With PBEsol, we obtain for B2 nickel monoaluminide (110) (thickness t = 12.3 Å) an electron work function of 4.99 eV. As measured, the (110) surface of NiAl (Pm-3m) has a work function of 4.8 eV (single crystal, (110) face).